DFT results

Calculations on trigonal ordered SrZr<sub>0.5</sub>Hf<sub>0.5</sub>S<sub>3</sub> (P-3m1, trigonal) (lattice fixed to that of Sr<sub>2</sub>ZrTiS<sub>6</sub>) with DFT-PBE yield an average nearest-neighbor distance ⟨d<sub>NN</sub>⟩ of 2.677 Å and a ⟨d⟩ from the Hf site to its 6 NNs of 2.523 Å. Calculations on Sc3NiSi3 (C2/m) (-3% biaxial strain in the (001) plane) with DFT-PBEsol yield a unit cell dimension a of 9.437 Å, a unit cell dimension b of 3.826 Å, a c-axis length of 12.88 Å, a crystallographic density D<sub>x</sub> of 4.201 g cm⁻³, an average nearest-neighbor distance ⟨d<sub>NN</sub>⟩ of 2.470 Å and a distance from nickel to the closest atom in its first coordination shell of 2.243 Å. With vdW-DF2, we obtain for monoclinic ordered SnS<sub>0.75</sub>Se<sub>0.5</sub>Te<sub>0.75</sub> (Pm, monoclinic) (uniaxial [010] strain of -3.6%, laterally clamped) a DOS within ~0.4 eV of E<sub>F</sub> of 0.337 states/eV per atom. Calculations on tetragonal YInN<sub>2</sub> (P-4m2, tetragonal) with MACE-MPA-0+D3(BJ) (machine-learned potential) yield an elastic constant C<sub>44</sub> of 30.87 GPa. As measured, FeGe (P213) has a volume of 12.89 Å³/atom (diffraction). Calculations on hexagonal FeGe (nonmagnetic calculation) with DFT (LDA) yield a volume per atom of 13.2 Å³/atom. With DFT (r2SCAN), we obtain for trigonal V<sub>3</sub>Co<sub>2</sub>NiSi<sub>3</sub> (P3m1, trigonal) (uniaxial strain ∥ [1-100]: -0.8%) (remark: doubtful: the run may have ended in a false, metastable or unconverged electronic or spin state) a magnetic moment per atom of 0.11 μ_B/atom. With DFT-PBE, we obtain for chalcopyrite ZnGeAs<sub>2</sub> (uniaxial strain ∥ [001]: +1%) a strain averaged over the two transverse directions of -0.306 %. Calculations on cubic InSn<sub>3</sub> (Fm-3m, cubic) (uniaxial strain ∥ [111]: +1.6%) with DFT (LDA) yield a DOS within ~0.2 eV of E<sub>F</sub> of 0.568 states/eV per atom.